Computed values

1. SrAl2SnO6 [P-3m1]: vdW-DF3-opt2 (remark: doubtful) harmonic mean of the directional hole effective masses 3.697 mₑ
2. Mg3YTe4 [Cmmm]: DFT-PBEsol incompressibility 49 GPa
3. Ba2AgAuTe2F2 [P-4m2]: DFT-PBEsol (remark: doubtful) average high-frequency dielectric constant 7.763, isotropically averaged refractive index n(λ → ∞) 2.786
4. Ca3HgO [Pm-3m], constrained to the Ca3ZnO lattice: hybrid DFT (HSE06) incompressibility 53 GPa
5. KTlI2 [R-3m], 2 GPa: hybrid DFT (HSE06) average volume per atom 40.3 Å³/atom
6. ScCo2C [P6222], uniaxial strain ∥ [1-100]: +1.2%: DFT-PBEsol average volume per atom 11.2 Å³/atom
7. NaSrSbCl6 [P312]: DFT-PBEsol average volume per atom 29.1 Å³/atom
8. Pb3P2Se6 [P-3], +2% strain along the [1-100] axis, no transverse cell relaxation: GLLB-SC calculated minimum direct band gap 2.043 eV
9. ZrRh5 [Cmmm]: DFT (LDA) calculated Eg 0.00 eV
10. L12-ordered Fe3Pt, (111) biaxial strain, ε = -0.5%: DFT (LDA) net magnetization 2.03 μ_B/atom; vs measured: unstrained Fe3Pt (Cu3Au (L1_2) type, ordered, Pm-3m): saturation moment per atom = 2.2 μB (extrapolated to 0 K, magnetization)
11. Ga5NAs3Sb [R3m]: PET-OMat-S (machine-learned potential) lowest ω_opt(Γ) (< 0 if imaginary) 36.26 cm^-1
12. LaTaO4 [Pbca], (001) biaxial strain, ε = +2.4%: DFT-PBEsol average volume per atom 14.0 Å³/atom; vs measured: unstrained LaTaO4 (Pbca): volume = 13.66 Å³/atom (diffraction)
13. zinc-blende GaSb [F-43m], (001) biaxial strain, ε = -0.8%: DFT-PBEsol (remark: doubtful: differences from other cells or methods may come from unequal k-meshes, smearings or other settings; without LO-TO splitting) highest phonon wavenumber at q = 0 (without LO–TO splitting) 223 cm^-1; vs measured: unstrained GaSb (zinc blende, F-43m): highest zone-centre phonon = 225.6 cm⁻¹ (Raman scattering)
14. PbCd2SeTe2 [P3m1], 0.5 GPa: r²SCAN+SOC harmonic mean of the directional hole effective masses 0.285 mₑ
15. Co6Mg3Al2Si [Immm]: AM05 electronic DOS in a window of about ±0.4 eV centered on the Fermi energy 0.695 states/eV per atom
16. Be2Ge [Fm-3m]: hybrid DFT (HSE06) calculated Eg 0.00 eV
17. Cs3TaSe4 [I-42m]: DFT-PBEsol average volume per atom 49.1 Å³/atom
18. LaSiO [R-3m]: hybrid DFT (HSE06) calculated Eg 0.95 eV
19. ZrTiPt2Si2 [P-4m2]: DFT (r2SCAN) Debye temperature from elastic constants 362.1 K
20. Mg2AgGaSeS3 [Cm]: DFT (r2SCAN) Debye temperature from elastic constants 278.2 K
21. BeCd3S2Te2 [R3m]: SG4 average volume per atom 26.2 Å³/atom
22. Ti3Pb [Pm-3m]: AM05 electronic DOS in a window of about ±0.2 eV centered on the Fermi energy 1.574 states/eV per atom, ⟨vF⟩ 1.886 10⁵ m/s
23. Ni2Cu [P2/m]: DFT (r2SCAN) electronic DOS in a window of about ±0.2 eV centered on the Fermi energy 0.902 states/eV per atom, spin polarisation of the electronic states near the Fermi level -64.19 %, highest spin magnetic moment among all atomic sites 0.686 μ_B
24. CaCoGe [P4/nmm]: DFT-PBEsol elastic stiffness constant C33 55.94 GPa, elastic stiffness constant C44 40.87 GPa, Voigt-Reuss-Hill Poisson ratio ν_VRH 0.243, longitudinal wave velocity of the polycrystalline aggregate 4.671 km/s, transverse acoustic velocity vT in polycrystalline form 2.722 km/s, Debye temperature from elastic constants 341.1 K